Computed values

Compound & Space group & Case & experiment & Method & Remark & Total magnetic moment per atom [μB per atom] \\
\hline
hexagonal Mn$_3$Ni$_3$AsP$_2$ & P$\bar{6}$ & - & - & DFT (PBEsol) & - & 0.76 \\
cubic MoCoSi & F$\bar{4}$3m & -3% (001) biaxial strain, out-of-plane dimension fixed & - & DFT (PBEsol) & - & 0.09 \\
hexagonal ordered W$_{0.5}$Mo$_{0.5}$Co$_3$ & P$\bar{6}$m2 & +3% axial strain along [11$\bar{2}$0] at fixed cross-section & - & DFT (PBE) & - & 0.23 \\
tetrataenite (NiFe) & - & +1.5% axial strain along [001] at fixed cross-section & unstrained NiFe (alloy, Fm-3m): saturation moment per atom = 1.64 μB (magnetic induction) & DFT (PBE) & - & 1.65 \\
rock-salt holmium arsenide & - & +3% equibiaxial strain in (110) & - & DFT (PBE) & not the ground state & 1.91 \\
cubic Ru$_2$CoSn & Fm$\bar{3}$m & - & - & DFT (PBEsol) & - & 0.68 \\
orthorhombic Co$_2$RuO$_4$ & Imma & +2% axial strain along [010] at fixed cross-section & - & DFT (PBE) & - & 0.38 \\
MnNiSSe & Pmc21 & +1% uniaxial strain along [100] & - & DFT-LDA & - & 0.76 \\
CaFeO2 & P4/mmm & - & - & DFT (PBEsol) & - & 0.70 \\
trigonal FePtNi & P3m1 & -2% equibiaxial strain in (0001) & - & PW91 & - & 1.23 \\
hexagonal BaPbV$_2$Se$_6$ & P$\bar{6}$m2 & - & - & DFT (PBE) & - & 0.17 \\
1T-vanadium ditelluride & P$\bar{3}$m1 & ε_[0001] = +2%, uniaxial & - & r2SCAN+rVV10 & - & 0.43 \\
Mn2AlAs3 & P-6m2 & at 9 GPa & - & DFT (PBEsol) & - & 0.00 \\
trigonal Ta$_2$ReMoSe$_8$ & P3m1 & - & - & vdW-DF-cx & - & 0.03 \\
tetragonal Mo$_5$MnRu$_{10}$B$_4$ & P4/m & - & - & DFT (PBE) & - & 0.20 \\
TiZrBi2Br2 & - & sheet & - & LDA (VWN) & - & 0.05 \\